Crystal & Space group & System & lab value & Theory & Volume per atom [Å³/atom] \\
\hline
Pt & - & - & volume 15.09 Å³/atom (diffraction) & PBEsol & 15.0 \\
Zr$_2$Cu & C2/m & - & Zr2Cu (I4/mmm): volume 19.33 Å³/atom (diffraction) & PET-OMAD-S (machine-learned potential) & 18.8 \\
BaSrZr2O6 & P4/mmm & - & - & rigid-ion Morse (force field) & 14.6 \\
WTi & Pm-3m & -2.4% strain applied along the [111] axis & - & PBEsol & 15.5 \\
GaB$_5$As$_6$ & Pmm2 & -3% strain applied along the [001] axis & - & PBEsol & 14.7 \\
hexagonal GeO$_2$ & - & - & volume 13.53 Å³/atom (diffraction) & MACE-MPA-0+D3(BJ) (machine-learned potential) & 13.8 \\
Ba2ZrSnO6 & P4/mmm & +2.4% biaxial strain in the (110) plane & - & PBEsol & 14.8 \\
NiFeH$_4$ & Cmmm & - & - & PBE & 6.6 \\
Sb$_8$Te$_9$ & R-3m & +1% strain applied along the [11-20] axis & unstrained Sb8Te9 (R-3m): volume 31.85 Å³/atom (293 K, diffraction) & PET-MAD-S 1.6+D3(BJ) (machine-learned potential) & 32.5 \\
AgCu2Sn & Pm & - & - & LDA & 14.8 \\
MnPt$_2$Se$_3$ & P-3m1 & - & - & PET-OMat-S (machine-learned potential) & 20.3 \\
CuKH$_3$ & I4/mcm & (001) biaxial strain, ε = -1.5% & - & PBE & 11.9 \\